First-principles data

Crystal & Symmetry & Functional & Remark & Result & experiment \\
\hline
Fe$_{2}$CoCu & Pmmm & SevenNet-0 (machine-learned potential) & doubtful: it relaxed to a cell whose proportions differ from the given one's by over 8% & G$_{H}$ 39.12 GPa; VRH-averaged elastic modulus E 108.9 GPa & - \\
Nb$_{8}$Ni$_{2}$SnSi & P422 & SevenNet-0 (machine-learned potential) & - & G$_{H}$ 35.55 GPa; VRH-averaged elastic modulus E 100.5 GPa; highest phonon frequency at q = 0 for the cell used in the calculation 341.5 cm⁻¹; alloy formation enthalpy from the P4/mcc parent compounds Nb$_{4}$NiSi and Nb$_{4}$NiSn 16.78 meV per atom; ν$_{VRH}$ 0.414; longitudinal sound velocity v$_{l}$ (polycrystalline) 5.441 km/s & - \\
Ti2N2O & Cmc21 & SevenNet-0 (machine-learned potential) & - & G$_{H}$ 24.03 GPa; VRH-averaged elastic modulus E 60.76 GPa; ν$_{VRH}$ 0.264; longitudinal sound velocity v$_{l}$ (polycrystalline) 5.160 km/s; aggregate shear-wave velocity V$_{S}$ 2.922 km/s; θ$_{D}$ from the mean sound velocity 380.1 K & - \\
Ga$_{2}$SbP & P$\bar{4}$m2 & PBEsol+D3 & - & G$_{H}$ 39.06 GPa; VRH-averaged elastic modulus E 98.42 GPa; alloy formation enthalpy from the F$\bar{4}$3m parent compounds GaSb and GaP 67.27 meV per atom; ν$_{VRH}$ 0.260; longitudinal sound velocity v$_{l}$ (polycrystalline) 4.887 km/s; aggregate shear-wave velocity V$_{S}$ 2.783 km/s & - \\
La$_{4}$P$_{3}$N & Pm$\bar{3}$m & PET-OMAD-S (machine-learned potential) & - & G$_{H}$ 29.12 GPa; VRH-averaged elastic modulus E 78.54 GPa; highest phonon frequency at q = 0 for the cell used in the calculation 199.3 cm⁻¹; ν$_{VRH}$ 0.348; longitudinal sound velocity v$_{l}$ (polycrystalline) 4.775 km/s; aggregate shear-wave velocity V$_{S}$ 2.302 km/s & - \\
In$_{12}$P$_{6}$As$_{3}$BiSb$_{2}$ & P1 & PET-OMat-S (machine-learned potential) & - & G$_{H}$ 24.16 GPa; VRH-averaged elastic modulus E 61.72 GPa; highest phonon frequency at q = 0 for the cell used in the calculation 288.9 cm⁻¹; alloy formation enthalpy from the Cm parent compounds In$_{4}$P$_{2}$AsSb and In$_{4}$P$_{2}$AsBi 0.424 meV per atom; ν$_{VRH}$ 0.277; longitudinal sound velocity v$_{l}$ (polycrystalline) 3.888 km/s & - \\
Sb$_{6}$SeTe$_{8}$ & Cm & PET-OMAD-S+D3(BJ) (machine-learned potential) & - & G$_{H}$ 22.16 GPa; VRH-averaged elastic modulus E 57.78 GPa; ν$_{VRH}$ 0.304 & - \\
Pb8Se3STe4 & I4/mmm & PET-MAD-S 1.6 (machine-learned potential) & - & G$_{H}$ 19.01 GPa; VRH-averaged elastic modulus E 49.13 GPa; highest phonon frequency at q = 0 for the cell used in the calculation 148.2 cm⁻¹; ν$_{VRH}$ 0.292; longitudinal sound velocity v$_{l}$ (polycrystalline) 2.872 km/s; aggregate shear-wave velocity V$_{S}$ 1.556 km/s & - \\
YTaO$_{4}$ & C2/m & PBE & - & G$_{H}$ 40.10 GPa; VRH-averaged elastic modulus E 110.3 GPa; ν$_{VRH}$ 0.375 & YTaO4 (P2/c): Young's modulus 182 GPa (film, nanoindentation) \\
Ge3Si7 & Imm2 & GFN1-xTB (tight binding) & - & G$_{H}$ 42.54 GPa; VRH-averaged elastic modulus E 108.5 GPa & - \\
Mn$_{2}$Fe$_{2}$Ni$_{3}$Pt$_{9}$ & I4/mmm & PET-OMat-S (machine-learned potential) & - & G$_{H}$ 87.41 GPa; VRH-averaged elastic modulus E 221.6 GPa; highest phonon frequency at q = 0 for the cell used in the calculation 240.6 cm⁻¹; alloy formation enthalpy from the P4/mmm parent compounds MnFeNi$_{6}$ and MnFePt$_{6}$ -31.08 meV per atom & - \\
CdMg$_{3}$SeS$_{3}$ & Pmm2 & PBEsol & - & G$_{H}$ 17.26 GPa; VRH-averaged elastic modulus E 46.95 GPa; highest phonon frequency at q = 0 for the cell used in the calculation 349.2 cm⁻¹; ν$_{VRH}$ 0.361; longitudinal sound velocity v$_{l}$ (polycrystalline) 5.025 km/s; aggregate shear-wave velocity V$_{S}$ 2.346 km/s & - \\
La$_{2}$B$_{4}$O$_{8}$BrCl & P1 & MACE-MPA-0 (machine-learned potential) & - & G$_{H}$ 30.84 GPa; VRH-averaged elastic modulus E 79.34 GPa; highest phonon frequency at q = 0 for the cell used in the calculation 1409 cm⁻¹; alloy formation enthalpy from the P$\bar{1}$ parent compounds LaB$_{2}$O$_{4}$Cl and LaB$_{2}$O$_{4}$Br 1.631 meV per atom; ν$_{VRH}$ 0.286; longitudinal sound velocity v$_{l}$ (polycrystalline) 5.013 km/s & - \\
BiSbSeTe$_{2}$ & R3m & MACE-MPA-0+D3(BJ) (machine-learned potential) & - & G$_{H}$ 18.37 GPa; VRH-averaged elastic modulus E 47.04 GPa; single-crystal elastic constant C11 69.43 GPa; single-crystal elastic constant C12 22.14 GPa; single-crystal elastic constant C13 26.35 GPa; single-crystal elastic constant C33 41.31 GPa & - \\
Ni$_{3}$Sn$_{2}$Sb$_{2}$ & C2/m & PET-OMat-S (machine-learned potential) & - & G$_{H}$ 39.06 GPa; VRH-averaged elastic modulus E 103.0 GPa & - \\
AlInO3 & R3c & MACE-MPA-0 (machine-learned potential) & - & G$_{H}$ 91.25 GPa; VRH-averaged elastic modulus E 231.6 GPa; single-crystal elastic constant C11 344.3 GPa; single-crystal elastic constant C12 148.2 GPa; single-crystal elastic constant C13 84.69 GPa; single-crystal elastic constant C33 231.5 GPa & - \\
Ni$_{8}$Al$_{4}$Bi$_{3}$Sb & Cm & PET-OMat-S (machine-learned potential) & - & G$_{H}$ 38.70 GPa; VRH-averaged elastic modulus E 104.0 GPa; highest phonon frequency at q = 0 for the cell used in the calculation 318.0 cm⁻¹; alloy formation enthalpy from the Pmn21 parent compounds Ni$_{2}$AlBi and Ni$_{2}$AlSb 10.48 meV per atom & - \\
Zr$_{4}$CN$_{3}$ & C2/m & SevenNet-0 (machine-learned potential) & - & G$_{H}$ 111.9 GPa; VRH-averaged elastic modulus E 290.3 GPa; ν$_{VRH}$ 0.297; longitudinal sound velocity v$_{l}$ (polycrystalline) 7.468 km/s; aggregate shear-wave velocity V$_{S}$ 4.014 km/s; θ$_{D}$ from the mean sound velocity 574.6 K & - \\
TiNb$_{3}$C$_{2}$N$_{2}$ & P3m1 & PET-OMAD-S (machine-learned potential) & - & G$_{H}$ 102.7 GPa; VRH-averaged elastic modulus E 272.6 GPa; single-crystal elastic constant C11 452.9 GPa; single-crystal elastic constant C12 143.8 GPa; single-crystal elastic constant C13 143.5 GPa; single-crystal elastic constant C33 627.0 GPa & - \\
GeSi$_{2}$C$_{2}$ & R3m & SevenNet-l3i5 (machine-learned potential) & - & G$_{H}$ 78.32 GPa; VRH-averaged elastic modulus E 199.6 GPa; single-crystal elastic constant C11 247.8 GPa; single-crystal elastic constant C12 66.96 GPa; single-crystal elastic constant C13 92.87 GPa; single-crystal elastic constant C33 350.9 GPa & - \\
BeCd2SSe2 & Imm2 & PET-OMat-S (machine-learned potential) & - & G$_{H}$ 22.66 GPa; VRH-averaged elastic modulus E 59.68 GPa; ν$_{VRH}$ 0.317; longitudinal sound velocity v$_{l}$ (polycrystalline) 4.138 km/s; aggregate shear-wave velocity V$_{S}$ 2.142 km/s; θ$_{D}$ from the mean sound velocity 248.3 K & - \\
zinc-blende HgSe & F-43m & PBE & doubtful & G$_{H}$ 11.90 GPa; VRH-averaged elastic modulus E 32.66 GPa; single-crystal elastic constant C11 50.18 GPa; single-crystal elastic constant C12 38.73 GPa; single-crystal elastic constant C44 19.33 GPa; ν$_{VRH}$ 0.372 & shear modulus 14.8 GPa (isotropic average of measured elastic constants), C11 62.2 GPa (ultrasonic wave velocities), C12 44 GPa (cubic), C44 22.7 GPa (zinc blende, 292 K, ultrasound), Poisson's ratio 0.361 (isotropic average of measured elastic constants) \\
CdInGaSe$_{4}$ & I$\bar{4}$ & MACE-MPA-0+D3(BJ) (machine-learned potential) & - & G$_{H}$ 18.22 GPa; VRH-averaged elastic modulus E 47.03 GPa; single-crystal elastic constant C11 51.52 GPa; single-crystal elastic constant C12 29.94 GPa; single-crystal elastic constant C13 30.28 GPa; single-crystal elastic constant C33 52.49 GPa & - \\
SnSi3 & Cm & GFN1-xTB (tight binding) & - & G$_{H}$ 32.72 GPa; VRH-averaged elastic modulus E 85.55 GPa; ν$_{VRH}$ 0.307; longitudinal sound velocity v$_{l}$ (polycrystalline) 5.803 km/s; aggregate shear-wave velocity V$_{S}$ 3.059 km/s; θ$_{D}$ from the mean sound velocity 352.5 K & - \\
zinc-blende CdSe & F-43m & SevenNet-0 (machine-learned potential) & - & G$_{H}$ 12.88 GPa; VRH-averaged elastic modulus E 35.28 GPa; single-crystal elastic constant C11 55.57 GPa; single-crystal elastic constant C12 39.67 GPa; single-crystal elastic constant C44 17.81 GPa & CdSe (F-43m): Young's modulus 53 GPa (film, on GaSb (211)B substrate, nanoindentation); CdSe (P63mc): shear modulus 15.3 GPa \\
In5As4Sb & I-4m2 & PET-MAD-S 1.6+D3(BJ) (machine-learned potential) & - & G$_{H}$ 23.38 GPa; VRH-averaged elastic modulus E 61.37 GPa; single-crystal elastic constant C11 90.77 GPa; single-crystal elastic constant C12 27.55 GPa; single-crystal elastic constant C13 44.92 GPa; single-crystal elastic constant C33 74.66 GPa & - \\
Ga$_{2}$Al$_{2}$SbAs$_{3}$ & R3m & PET-MAD-S 1.6 (machine-learned potential) & - & G$_{H}$ 37.03 GPa; VRH-averaged elastic modulus E 92.42 GPa; single-crystal elastic constant C11 117.4 GPa; single-crystal elastic constant C12 36.23 GPa; single-crystal elastic constant C13 29.31 GPa; single-crystal elastic constant C33 125.4 GPa & - \\
Sc$_{2}$TiSiO$_{7}$ & Cm & PBEsol & - & G$_{H}$ 58.05 GPa; VRH-averaged elastic modulus E 153.9 GPa; ν$_{VRH}$ 0.326; longitudinal sound velocity v$_{l}$ (polycrystalline) 8.072 km/s; aggregate shear-wave velocity V$_{S}$ 4.106 km/s & - \\
Cd$_{4}$TeS$_{3}$ & P$\bar{4}$3m & CHGNet 0.3.0+D3(BJ) (machine-learned potential) & - & G$_{H}$ 7.57 GPa; VRH-averaged elastic modulus E 21.66 GPa; alloy formation enthalpy from the F$\bar{4}$3m parent compounds CdTe and CdS 15.69 meV per atom; ν$_{VRH}$ 0.430; longitudinal sound velocity v$_{l}$ (polycrystalline) 3.482 km/s; aggregate shear-wave velocity V$_{S}$ 1.220 km/s & - \\
Cs3RbCl2Br2 & I4/mmm & PET-OMAD-S (machine-learned potential) & - & G$_{H}$ 6.28 GPa; VRH-averaged elastic modulus E 16.20 GPa; highest phonon frequency at q = 0 for the cell used in the calculation 94.64 cm⁻¹; alloy formation enthalpy from the P4/mmm parent compounds Cs$_{2}$ClBr and Rb$_{2}$ClBr 3.032 meV per atom; ν$_{VRH}$ 0.291; longitudinal sound velocity v$_{l}$ (polycrystalline) 2.467 km/s & - \\
Sn2PbO4 & P42/mbc & MACE-MPA-0 (machine-learned potential) & - & G$_{H}$ 13.49 GPa; VRH-averaged elastic modulus E 36.53 GPa; single-crystal elastic constant C11 45.00 GPa; single-crystal elastic constant C12 39.48 GPa; single-crystal elastic constant C13 30.57 GPa; single-crystal elastic constant C33 95.91 GPa & - \\
Pb$_{3}$Si$_{2}$GeC$_{6}$ & P31m & PET-MAD-S 1.6+D3(BJ) (machine-learned potential) & - & G$_{H}$ 83.50 GPa; VRH-averaged elastic modulus E 206.0 GPa; highest phonon frequency at q = 0 for the cell used in the calculation 785.2 cm⁻¹; alloy formation enthalpy from the P3m1 parent compounds PbSiC$_{2}$ and PbGeC$_{2}$ -4.608 meV per atom & - \\